PBEsol predicts that In6Al2PtO8 in Fm-3m has a Poisson's ratio (Voigt–Reuss–Hill average) of 0.320, a longitudinal wave velocity of the polycrystalline aggregate of 5.520 km/s, a transverse sound velocity vt of the polycrystalline aggregate of 2.843 km/s and a ΘD (elastic) of 388.9 K. LDA gives Zn₃SSeTe in No. 44 a calculated lowest direct band-gap energy E_dir of 0.946 eV. HSE06 gives the Sn_Al defect (site 1 of 3) in WAl₅ in No. 182 (1 out of 30) an energy of substitution of 1.6 eV. HSE03 gives the (112̄0) surface plane of CdInPS in No. 160 (6.2 Å thick) (remark: doubtful: it includes the strain energy of another functional's geometry) an E_surf of 0.6 J m-2. HSE06 predicts that the neutral Rh_Pt defect in FeRh₂Pt in No. 123 (supercell of 32 atoms) has a D(E) averaged from about 0.4 eV below to about 0.4 eV above EF of 0.469 states/eV per atom, a degree of spin polarisation around EF of 8.04 %, a total spin moment per cell of 35.49 Bohr magnetons and a largest single-site spin moment (m_max) of 3.706 Bohr magnetons. r2SCAN predicts that the Ge_Si defect (3-fold site) in Yb₃Si₅ in No. 157 (1 out of 15) (remark: doubtful) has a D(E) averaged from about 0.4 eV below to about 0.4 eV above EF of 4.053 states/eV per atom. r2SCAN predicts that the neutral In_Mg defect in Mg₃Rh₃In in No. 166 (pure-element reservoirs, 28-atom supercell) has a formation energy of -0.3 eV. r2SCAN gives CuAgSi₄P₆ in No. 8 a Voigt–Reuss–Hill shear modulus of 53.24 GPa, a Young's modulus (Voigt–Reuss–Hill average) of 135.5 GPa, a ΔH_mix relative to CuSi₂P₃ (Imm2) and AgSi₂P₃ (Imm2) of 9.713 meV/atom, a Poisson's ratio (Voigt–Reuss–Hill average) of 0.272, a longitudinal wave velocity of the polycrystalline aggregate of 6.982 km/s and a transverse sound velocity vt of the polycrystalline aggregate of 3.905 km/s. r2SCAN gives a (110) film of Cs2RbScF6 (about 13 Å thick (on the ordered crystal's own axes), with H for the outermost F) an electron affinity (EA) of 1.1 eV. r2SCAN gives an ultrathin sheet of CdSn₇O₈ in No. 25 (thickness 1 layer) a calculated lowest direct band-gap energy E_dir of 1.807 eV. MS1 predicts that the Ru_Mg defect in antifluorite Mg₂Ge in No. 225 (1 out of 32) (remark: doubtful) has a total spin moment per cell of 2 Bohr magnetons and a largest single-site spin moment (m_max) of 1.328 Bohr magnetons. SG4 gives La6BiO12 in R-3 a D(E) averaged from about 0.4 eV below to about 0.4 eV above EF of 0.850 states/eV per atom. PBEsol gives the (101) surface plane of BeCu₂I₄ in No. 121 (10.5 Å thick) a calculated energy band gap of 2.7 eV. rVV10 predicts that the neutral S_Te defect (site 2 of 3) in ordered W₀.₅Mo₀.₅S₁.₂₅Te₀.₇₅ in No. 156 (supercell of 48 atoms) has a calculated energy gap between occupied and unoccupied states of 0.000 eV. r2SCAN+SOC predicts that the (100) surface of PdCuIn4 in I422 (13.2 Å film) (remark: doubtful: it includes the strain energy of another functional's geometry) has an E_surf of 0.8 J m-2. r2SCAN+SOC gives the (100) surface plane of Pt₂CuZn in No. 139 (7.9 Å thick) a WF of 5.0 eV. r2SCAN predicts that Zr₂TiMoZn₂ in No. 65 has a mean nearest-neighbour (NN) distance of zirconium for a coordination number of 14 of 3.047 Å. OFR2 gives Pt substituting for Si in NiSi2 in Fm-3m (1 in 32) (remark: doubtful) a D(E) averaged from about 0.4 eV below to about 0.4 eV above EF of 0.264 states/eV per atom. PBEsol gives the (101) surface plane of CaLaCo₄P₄ in No. 123 (10.6 Å thick) a D(E) averaged from about 0.2 eV below to about 0.2 eV above EF of 0.672 states/eV per atom and a largest single-site spin moment (m_max) of 0.000 Bohr magnetons. HSE06 gives the (010) surface plane of ordered In₀.₅Ga₀.₅S in No. 11 (9.2 Å thick) an electron affinity (EA) of 3.3 eV. HSE06 predicts that the (110) surface plane of MnCo₂Ga₈ in No. 65 (6.4 Å thick) has a calculated energy band gap of 0.0 eV. HSE06 predicts that CsAgSnCl₆ in No. 149 has a unit-cell parameter a of 6.943 Å and a cell length c of 7.621 Å. LDA predicts that the (010) surface plane of ZnP₂ in No. 33 (7.6 Å thick) (remark: doubtful: it includes the strain energy of another functional's geometry) has an E_surf of 1.4 J m-2. r2SCAN gives the Cd_In defect (next to 3 Ag and 9 In) in Ag₃In₄Sn in No. 156 (1 out of 16) (remark: doubtful: the cells may differ in a second way, such as a distortion that only some of them made, so their differences needn't come from the stated change) a unit-cell parameter a of 3.172 Å, a cell length c of 20.94 Å, a ⟨d⟩ from the doped site to its 12 NNs of 3.161 Å and a lattice volume change on a per-atom basis of -0.305 %. TASK gives the (110) surface plane of ordered AgCl₀.₅Br₀.₅ in No. 122 (6.4 Å thick) a calculated energy band gap of 3.0 eV. r2SCAN gives the (110) surface of Ti2Al3 in P4/m (4.4 Å film) a D(E) averaged from about 0.2 eV below to about 0.2 eV above EF of 1.237 states/eV per atom. r2SCAN+rVV10 gives the Sb_Cu defect in chalcopyrite CuGaS₂ in No. 122 (1 out of 8) (remark: doubtful: it includes the strain energy of another functional's geometry) an energy of substitution of 3.4 eV. HSE12s predicts that ordered Zr₀.₅Ti₂.₅Co₂Si₃ in No. 38 has a calculated energy band gap of 0.0 eV. r2SCAN+D3(BJ) predicts that the neutral V_Ti defect (next to 3 S and 3 Se) in TiSnS₃Se in No. 156 (pure-element reservoirs, 36-atom supercell) has a formation energy of 5.7 eV. HSE06 predicts that the (001) surface plane of Tl₂CdGeSe₄ in No. 121 (10.0 Å thick) has a calculated energy band gap of 0.3 eV. In experiments on bulk Tl2CdGeSe4 (I-42m), the band gap is 1.52 eV (polycrystal, 300 K, optical absorption). r2SCAN predicts that the neutral V_Ni defect in Ti₂CoNiSi₂ in No. 26 (supercell of 24 atoms) (remark: doubtful: the average over energy may be far from the value at the Fermi level itself, and can even change the other way) has a D(E) averaged from about 0.4 eV below to about 0.4 eV above EF of 0.716 states/eV per atom. EAM (force field) gives Ta2W5 in R-3m (remark: without LO-TO splitting) a highest optical phonon frequency at Γ of 193 1/cm.